DFT results

Task: estimate the PBE+D3(BJ) result for GaBNSb in P-6m2, no. 187.
Answer: crystal density 5.221 g/cm^3, mean nearest-neighbour distance 2.028 Å, lattice parameter a 3.512 Å, c-axis lattice parameter 6.439 Å and mean Ga-site bond distance (CN = 3) 2.028 Å

Task: estimate the PET-OMat-S (machine-learned potential) result for zinc silicon nitride in P21/c, no. 14 (at a pressure of 5 GPa).
Answer: ΔH relative to R3m -206.7 meV atom⁻¹

Q: What does PBE give for CoPtGeSi in Pm, no. 6?
A: The crystal density is 10.25 g/cm^3, the mean nearest-neighbour distance is 2.383 Å, the lattice parameter a is 5.357 Å, the b is 3.527 Å, the c-axis lattice parameter is 6.084 Å and the angle β between the conventional lattice vectors a and c is 90.03 °.

Q: What does PBE+U give for Rb3VF7 in P4/mbm, no. 127?
A: The formation energy per atom is -3.12 eV/atom.

Task: estimate the HSEsol result for H2PbFe2As2O10 in C2/m (spins ferromagnetic).
Answer: calculated electronic band gap 2.96 eV

Task: estimate the PET-MAD-S 1.6+D3(BJ) (machine-learned potential) result for BaCa2F6 in P-3m1, no. 164 (P3m1 ordering, 17% unlike pairs).
Answer: V/N 15.4 A^3/atom

In the lab, VB2 (P6/mmm) shows a volume of 7.93 Å³/atom (295 K, diffraction).
Task: estimate the r²SCAN result for AlB2-type vanadium diboride in P6/mmm, no. 191.
Answer: V/N 7.8 A^3/atom

Task: estimate the PBEsol result for pyrite-type germania (at a pressure of 12 GPa).
Answer: lowest zone-centre optic mode frequency (negative when imaginary) 183.6 cm^-1

Q: What does PET-OMAD-S (machine-learned potential) give for a 2D sheet of Ge2PBr (ε_biax = -1% in plane)?
A: The lowest zone-centre optic mode frequency (negative when imaginary) is 43.51 cm^-1.

Task: estimate the LDA result for IrCo3 in P-6m2.
Answer: electronic DOS in a window of about ±0.2 eV centered on the Fermi energy 1.344 states/eV per atom, average Fermi velocity 2.588 10⁵ m/s, spin polarization P close to the Fermi level 6.65 % and highest spin moment of any atom 1.603 Bohr magnetons

Q: What does PBEsol give for Ru2MoGe2Si4 in Cm, no. 8?
A: The V/N is 14.3 A^3/atom.

Task: estimate the vdW-DF-cx result for RuCoIr2Si8 in P2/m, no. 10 (uniaxial strain ∥ [010]: +3%).
Answer: electronic DOS in a window of about ±0.4 eV centered on the Fermi energy 0.444 states/eV per atom

Task: estimate the PBEsol result for Mg2GeSiN4 in Pc, no. 7 (uniaxial strain ∥ [100]: +1.2%).
Answer: lattice parameter a 5.147 Å, b 5.380 Å, c-axis lattice parameter 8.293 Å, crystal density 3.780 g/cm^3, mean nearest-neighbour distance 1.847 Å and distance from nitrogen to the closest atom in its first coordination shell 1.748 Å

As measured, unstrained BeTe (zinc blende, F-43m) has a smallest direct gap of 4.1 eV (300 K, optical reflection).
Q: What does HSEsol give for wurtzite beryllium telluride (biaxial ε∥ = -0.75%, (0001) plane)?
A: The calculated minimum direct energy gap is 3.544 eV.

Q: What does HSE06 give for EuRu4P12 in Im-3?
A: The highest spin moment of any atom is 6.671 Bohr magnetons.

Task: estimate the PET-OMAD-S (machine-learned potential) result for ordered Ta0.4Nb0.6C in Amm2, no. 38.
Answer: V/N 11.3 A^3/atom